PBE0@PBE gives tetragonal SnWO$_{5}$ (No. 107) a calculated VBM–CBM gap of 4.75 eV.
PBEsol gives cubic zinc phosphide (No. 206) (external pressure of 10 GPa) an average volume per atom of 16.2 Å^3/atom. Experiment gives Zn3P2 (P42/nmc) at ambient pressure a volume of 18.59 Å³/atom (diffraction).
LDA predicts that α-GaPO4 (P3121) has an average volume per atom of 12.3 Å^3/atom. Experiment gives it a volume of 12.74 Å³/atom (293 K, diffraction).
LDA gives tetragonal CrZrCN (No. 123) a DOS within ~0.2 eV of E$_{F}$ of 0.657 states/eV per atom, a mean magnitude of the group velocity on the Fermi surface of 3.161 10⁵ m/s, a DOS spin polarization near E$_{F}$ of 41.63 % and a largest on-site spin moment of 1.770 μB.
PET-OMat-S+D3(BJ) (machine-learned potential) gives rock-salt barium oxide an average volume per atom of 21.6 Å^3/atom.
PBEsol predicts that hexagonal InSn (No. 194) (remark: doubtful) has a DOS within ~0.2 eV of E$_{F}$ of 0.548 states/eV per atom and a mean magnitude of the group velocity on the Fermi surface of 10.85 10⁵ m/s.
PBEsol predicts that hcp Cu (P63/mmc) (+1.6% biaxial strain in the (0001) plane, other dimensions held) has a lowest optical-branch frequency at the BZ center (negative for an imaginary mode) of 113.4 cm-1.
r2SCAN+D3(BJ)-ATM predicts that tetragonal Sr$_{2}$CaHf$_{3}$O$_{9}$ (No. 123) has a calculated VBM–CBM gap of 4.35 eV.
MACE-MPA-0 (machine-learned potential) gives tetragonal TiCoPtAl (No. 99) a shear modulus (VRH average) of 44.73 GPa, a Young's modulus E in the Hill approximation of 124.2 GPa, a C$_{11}$ of 199.8 GPa, a C$_{12}$ of 186.2 GPa, a C$_{13}$ of 155.6 GPa and a C$_{33}$ of 278.3 GPa.
PBE+D4 gives orthorhombic In$_{6}$P$_{2}$AsSb$_{3}$ (No. 25) an average volume per atom of 30.8 Å^3/atom.
PBE predicts that orthorhombic hafnium silicate (No. 65) (-2% (001) biaxial strain) (remark: without LO-TO splitting) has a top zone-centre optical mode of 874 cm-1. Experimentally, unstrained HfSiO4 (I41/amd) has a highest zone-centre phonon of 1018 cm⁻¹ (Raman spectroscopy).
PBE0@PBE predicts that tetragonal BaAl$_{2}$HfO$_{6}$ (No. 121) has a calculated smallest direct gap of 5.859 eV.
PBE gives alpha-quartz silica (-0.75% (0001) biaxial strain) (remark: doubtful) an orientationally averaged effective hole mass (harmonic average) of 3.429 m₀.
PBEsol predicts that orthorhombic Ca$_{2}$BiNbO$_{6}$ (No. 25) has an average volume per atom of 16.3 Å^3/atom.
vdW-DF-C09 predicts that tetragonal Pb$_{2}$MnZnO$_{4}$ (No. 123) (remark: not the ground state) has a total magnetic moment per atom of 0.00 μB/atom.
PBEsol gives orthorhombic ordered W$_{0.5}$Mo$_{0.5}$N (No. 25) (-1% (100) biaxial strain) an average volume per atom of 9.9 Å^3/atom.
PBEsol predicts that orthorhombic CoNiB (No. 69) (-3.6% (100) biaxial strain) has a cell length a of 4.300 Å, a length of lattice vector b of 6.685 Å, a c-axis length of 6.735 Å, a density of 8.812 g/cm^3, an average nearest-neighbor distance of 2.064 Å and a min. Ni–1NN distance of 2.067 Å.
HSE06@PBE gives Suzuki phase Li$_{6}$MgF$_{8}$ (-2% (110) biaxial strain) a calculated smallest direct gap of 10.87 eV.
PBEsol gives Na3BN2 (P21/c) (-0.8% biaxial strain in the (100) plane) an average volume per atom of 13.5 Å^3/atom. In the lab, unstrained Na3BN2 (P21/c) shows a volume of 13.87 Å³/atom (diffraction).
HSE06 predicts that zircon-type ScPO4 (I41/amd) (+1.5% uniaxial strain along [110]) has a calculated VBM–CBM gap of 6.75 eV. As measured, unstrained ScPO4 (I41/amd) has a band gap of 7.2 eV.
EAM (force field) predicts that CoPt2Ni (Cmmm) (remark: not the ground state) has a shear modulus (VRH average) of 61.04 GPa, a Young's modulus E in the Hill approximation of 167.9 GPa and a highest zone-center phonon frequency of the computed cell of 246.5 cm-1.
HSE06 gives 4H-tin disulfide a calculated VBM–CBM gap of 1.89 eV. Experiment gives SnS2 (P63mc) a band gap of 2.22 eV (4-layer polytype, optical absorption).
PBEsol predicts that trigonal ordered Hg$_{0.25}$Zn$_{0.75}$S (No. 156) (-2% (10-10) biaxial strain) has a c-axis length of 12.57 Å, a density of 5.382 g/cm^3, an average nearest-neighbor distance of 2.323 Å, a min. Hg–1NN distance of 2.475 Å, a longest Hg–X distance (X = first-shell neighbor) of 2.490 Å and an ε$_{⊥}$ (normal to the (10-10) plane) of 1.993 %.
PET-MAD-S 1.6 (machine-learned potential) predicts that monoclinic HfZr$_{4}$NbN$_{6}$ (No. 8) has an average volume per atom of 11.9 Å^3/atom.